Q: What does HISS give for Ca4S3Se (P4/mmm) (P = 0.5 GPa)?
A: The mean atomic volume is 24 Å3/atom.

Q: What does r2SCAN+D3(BJ) give for At8CdMg3 (I-42m)?
A: The mean atomic volume is 44 Å3/atom.

Q: What does HSE give for NbPdTi2 (Fm-3m)?
A: The mean atomic volume is 16 Å3/atom.

Task: estimate the r2SCAN+D3(BJ) result for Bi2O2Te (I4/mmm) (+3% uniaxial strain along [001]).
Answer: mean atomic volume 20 Å3/atom

Task: estimate the GGA-PBEsol result for Hf2Na2O5 (C2/m) (-0.75% strain applied along the [100] axis).
Answer: mean atomic volume 16 Å3/atom

Q: What does PET-MAD-S 1.6 (machine-learned potential) give for Nb (Fddd) (at 6 GPa)?
A: The mean atomic volume is 18 Å3/atom.
When Nb (Im-3m) at ambient pressure is measured, the volume is 17.98 Å³/atom (diffraction).

Task: estimate the r²SCAN result for AgAuLi6O2 (P-6m2).
Answer: mean atomic volume 15 Å3/atom

Task: estimate the PET-OMat-S (machine-learned potential) result for CdHg3Te4 (I-42m).
Answer: mean atomic volume 37 Å3/atom

Task: estimate the HISS result for Au2CuSn (R3m).
Answer: mean atomic volume 19 Å3/atom

Q: What does PET-OMAD-S (machine-learned potential) give for HfN2Ta (P-3m1)?
A: The mean atomic volume is 11 Å3/atom.

Q: What does MEAM (force field) give for aluminium nitride (AlN) (Fm-3m) (-0.8% strain applied along the [111] axis)?
A: The mean atomic volume is 9 Å3/atom.
Experiment gives unstrained AlN (P63mc) a volume of 10.43 Å³/atom (diffraction).

Q: What does GGA-PBEsol give for I6Na2PbSr (R3)?
A: The mean atomic volume is 41 Å3/atom.